Formula & Space group & System & Theory & Remark & Result & lab value \\
\hline
YHfSnN$_{3}$ & P2$_{1}$/m & - & r2SCAN+rVV10 & - & calculated least direct gap 1.72 eV & - \\
GeSeS & P-1 & - & r2SCAN+rVV10 & - & magnetic moment 0.00 μB/atom & - \\
YNiRuIrPdZn & Cm & - & r2SCAN & - & density 11.07 g/cm³; energy above competing phases 72 meV/atom; cohesive energy 5.10 eV/atom; states at Fermi level 0.60 per eV per atom & - \\
CuBi & Cmcm & - & optB86b-vdW & - & density 9.78 g/cm³; energy above competing phases 145 meV/atom; states at Fermi level 0.40 per eV per atom & - \\
Ti$_{2}$V$_{5}$Al & P4/mmm & - & PBEsol & - & density 5.52 g/cm³; energy above competing phases 142 meV/atom; states at Fermi level 1.21 per eV per atom & - \\
La$_{2}$MoO$_{6}$ & I-42m & - & r2SCAN & - & volume 16.6 Å³/atom & volume 14.85 Å³/atom (diffraction) \\
orthorhombic InYBa3Sb4 & Pnma & - & r2SCAN & - & density 5.36 g/cm³; energy above competing phases 91 meV/atom; cohesive energy 3.63 eV/atom & - \\
Pt$_{2}$IrO$_{6}$ & Pnnm & - & r2SCAN & the magnetic order is undecided & magnetic moment 0.11 μB/atom & - \\
W$_{5}$O$_{12}$ & P2$_{1}$3 & - & r2SCAN+U & - & calculated least direct gap 2.33 eV & - \\
Cu$_{15}$Ga$_{2}$Sb$_{3}$ & P3 & spin-unpolarized & r2SCAN+rVV10 & - & density 7.52 g/cm³; cohesive energy 3.76 eV/atom; states at Fermi level 0.301 per eV per atom & - \\
Heusler ScPd$_{2}$Pb & - & - & r2SCAN & - & density 10.56 g/cm³; energy above competing phases 9 meV/atom; cohesive energy 4.46 eV/atom; states at Fermi level 0.44 per eV per atom & - \\
TaRh3Si & P2/m & - & r2SCAN & - & magnetic moment 0.00 μB/atom & - \\
P$_{8}$O$_{17}$ & P2$_{1}$/m & - & r2SCAN+rVV10 & - & bulk modulus 42 GPa & - \\
NiZr2O5 & Pnma & - & r2SCAN+U & - & volume 12.7 Å³/atom & - \\
NiCu$_{3}$ & Cmmm & - & r2SCAN & - & formation energy 0.06 eV/atom & - \\
AgSi2Te4 & P2/c & no spin & r2SCAN+rVV10 & - & calculated band gap 0.76 eV & - \\
NbCo$_{2}$ & I4/mmm & double counting: fixed, bands: r2scan, kelvin: 600 & r2SCAN+DMFT at 600 K with a fixed double counting, paramagnetic & - & paramagnet's gap by DMFT 0.0 eV; paramagnet's largest lasting local moment along one axis by DMFT 0.65 μB; largest instantaneous local moment along one axis by DMFT 1.72 μB & NbCo2 (MgCu2 type, Fd-3m): band gap 0 eV (a metal, no gap) \\
copper sulphate & Pnma & - & r2SCAN+U & - & bulk modulus 74 GPa & - \\
KSrNbVO$_{6}$ & Fddd & - & r2SCAN & - & shear modulus 118 GPa; Young's modulus 293 GPa & - \\
Gd$_{2}$SnO$_{4}$ & P2$_{1}$/c & - & r2SCAN+rVV10 & - & formation energy -3.02 eV/atom & - \\
CoMoN$_{2}$ & P6$_{3}$/mmc & - & r2SCAN & - & bulk modulus 277 GPa & - \\
YBi$_{2}$SbTe$_{6}$ & R3m & - & r2SCAN+rVV10 & - & magnetic moment 0.00 μB/atom & - \\
Sr$_{2}$TaP$_{2}$ & P4$_{2}$/mnm & - & r2SCAN & - & largest atomic moment 0.20 μB; magnetisation 0.00 T; size of the spin polarisation at Fermi level 0.00 %; lead of parallel spins over the best other order -15 meV per magnetic atom & - \\
SrAl3B & Cmmm & - & r2SCAN & - & density 3.04 g/cm³; energy above competing phases 34 meV/atom; cohesive energy 4.04 eV/atom; states at Fermi level 0.25 per eV per atom & - \\